Calculated properties

Calculations on Ti2Co4Al3 (P-3m1, no. 164) with HSEsol yield a magnetic moment of 0.56 μ_B/atom.

Calculations on Zr2WTi2C5 (R3m, no. 160) (R3m-type order, 12% pairs of dissimilar atoms) with PET-MAD-S 1.6 (machine-learned potential) yield a cell volume per atom of 11.3 Å³/atom.

Calculations on B2 NiMn (Pm-3m, no. 221) (uniaxially strained by +2% along [001], zero transverse strain) with v2-sregTM yield an electronic DOS in a window of about ±0.2 eV centered on the Fermi energy of 0.731 states/eV per atom, a Fermi velocity averaged over the Fermi surface of 3.242 10⁵ m/s, a spin polarization P close to the Fermi level of -58.35 % and a maximum spin magnetic moment on a single atom of 3.563 μB.

With DFT (PBEsol), we obtain for Mn3N2 (I4/mmm, no. 139) (+2% (001) biaxial strain, out-of-plane dimension fixed) (remark: not the ground state; doubtful: a control may not isolate what it is meant to, or may not be quite as described) a magnetic moment of 1.54 μ_B/atom.

Calculations on Pb3Hg3S2Te4 (P4mm, no. 99) with hybrid DFT (HSE06) yield a calculated band-gap energy of 0.00 eV.

With HSE12, we obtain for LaAg5Se4 (C2/m, no. 12) a calculated minimum direct band gap of 0.882 eV.

With SevenNet-0 (machine-learned potential), we obtain for GdCr4C4 (I4/m, no. 87) a frequency of the lowest Γ-point optical mode (negative values denote imaginary frequencies) of 114.0 cm⁻¹.

With DFT (LDA), we obtain for Ge2SeTe (P21/m, no. 11) a cell volume per atom of 23.4 Å³/atom.

With DFT (r2SCAN), we obtain for Ir3RuO8 (R-3) a cell volume per atom of 9.7 Å³/atom.

With DFT (r2SCAN), we obtain for CrGa (I-4m2) a magnetic moment of 0.00 μ_B/atom.

With EAM (force field), we obtain for CoPt (R-3m, no. 166) (under 10 GPa pressure) a cell volume per atom of 12.4 Å³/atom. Measurements on CoPt (P4/mmm) at ambient pressure find a volume of 13.34 Å³/atom (diffraction).

Calculations on MnIrO4 (P21, no. 4) with vdW-DF-cx yield a magnetic moment of 0.39 μ_B/atom.